First-principles data

DFT-PBEsol run on FeIr (R-3m), +3% biaxial strain in the (0001) plane, other dimensions held finished: largest spin moment on one atom = 2.730 μB, energy relative to the unstrained cell = 43.21 meV/atom, mean in-plane stress, positive in tension = 16.87 GPa
DFT (LDA) run on Cs4BiVCl12 (P-3m1) finished: largest spin moment on one atom = 0.369 μB
B3LYP run on Ni3TeO6 (R3) finished: largest spin moment on one atom = 1.682 μB; vs experiment: ordered moment 2.03 μB (for Ni, neutron powder diffraction)
DFT-PBE run on CdMn3Te4 (P-3m1), at 1.5 GPa finished: largest spin moment on one atom = 3.953 μB
DFT-r2SCAN run on thiospinel FeCr2S4, biaxial ε_∥ = -1.5%, (001) plane (remark: not the ground state) finished: largest spin moment on one atom = 3.396 μB; vs experiment: unstrained FeCr2S4 (Fd-3m): ordered moment 3.69 μB (for Fe, 4 K, neutron powder diffraction)
DFT-PBEsol run on MnRh2O4 (Fd-3m), +2.4% biaxial strain in the (001) plane finished: largest spin moment on one atom = 4.201 μB, mean in-plane stress, positive in tension = 4.875 GPa
DFT-PBE run on CuCrOS (Pm) finished: largest spin moment on one atom = 3.001 μB
DFT-PBE run on La2Os2Co (Cmce) finished: largest spin moment on one atom = 1.020 μB
DFT-PBE run on V4Ni3P8 (P-4m2) finished: largest spin moment on one atom = 0.000 μB
DFT-r2SCAN run on KCoSn3O8 (Cm) finished: largest spin moment on one atom = 0.000 μB
DFT-r2SCAN run on Li3Co3TeO8 (C2/m) finished: largest spin moment on one atom = 2.950 μB
PBE+U run on β-Li3VO4 finished: largest spin moment on one atom = 0.000 μB
DFT-PBE run on MnZrO3 (R3c), -3% biaxial strain in the (0001) plane, other dimensions held finished: largest spin moment on one atom = 4.254 μB, energy relative to the unstrained cell = 29.45 meV/atom, mean in-plane stress, positive in tension = -13.03 GPa
DFT-r2SCAN run on BaCuVF7 (C2) finished: largest spin moment on one atom = 1.810 μB
WC run on CdMnSSe (Cm), +3.6% shear strain between [010] and [001] finished: largest spin moment on one atom = 4.000 μB
PBE+U run on KYVO4 (Pbcm) finished: largest spin moment on one atom = 1.000 μB
SCAN run on NiPS3 (C2/m), biaxial ε_∥ = -0.5%, (001) plane finished: largest spin moment on one atom = 1.369 μB; vs experiment: unstrained NiPS3 (monoclinic layered honeycomb, C2/m): ordered moment 1.05 μB (for Ni, quoted from earlier experiment)
PBE+U run on SrFeInF7 (C2/c) finished: largest spin moment on one atom = 3.770 μB
HSEsol run on CrNO4 (Cmcm) finished: largest spin moment on one atom = 1.590 μB
DFT-r2SCAN run on NaMnVF6 (P4_2nm), ε_biax = +1% in the (001) plane, all other strains zero finished: largest spin moment on one atom = 4.609 μB, mean in-plane stress, positive in tension = 1.625 GPa
MS2 run on LiMn4O8 (R-3m) finished: largest spin moment on one atom = 2.573 μB
DFT-PBE run on Mn2PF (R-3m) finished: largest spin moment on one atom = 3.812 μB
revPBE run on InFe3O6 (R3) finished: largest spin moment on one atom = 3.749 μB, hole mass (harmonic mean over directions) = 1.763 m_e
DFT-r2SCAN run on CaNi3Pt4O12 (Im-3) finished: largest spin moment on one atom = 1.630 μB
DFT-r2SCAN run on K2VGe3O9 (P63/m) finished: largest spin moment on one atom = 0.980 μB
DFT-PBEsol run on NaLiMn2O4 (Pmm2) finished: largest spin moment on one atom = 3.600 μB
PBE+U run on GdPt2Sn2 (P4/nmm) finished: largest spin moment on one atom = 6.940 μB
PBEsol+U run on TiVO4 (Cmmm) finished: largest spin moment on one atom = 1.028 μB
DFT-r2SCAN run on alpha-BiFeO3, ε_[0001] = +2%, uniaxial (remark: not the ground state) finished: largest spin moment on one atom = 4.126 μB, energy relative to the unstrained cell = 1.694 meV/atom, uniaxial stress, positive in tension = 2.442 GPa; vs experiment: unstrained BiFeO3 (rhombohedrally distorted perovskite, R3c): ordered moment 4.11 μB (single crystal, for Fe)
DFT-r2SCAN run on Cs4MnPd3F12 (R-3m) finished: largest spin moment on one atom = 4.420 μB
DFT-r2SCAN run on SnNiC2O6 (R-3) finished: largest spin moment on one atom = 1.720 μB
DFT-r2SCAN run on RbPtNiF5 (Imma) finished: largest spin moment on one atom = 1.740 μB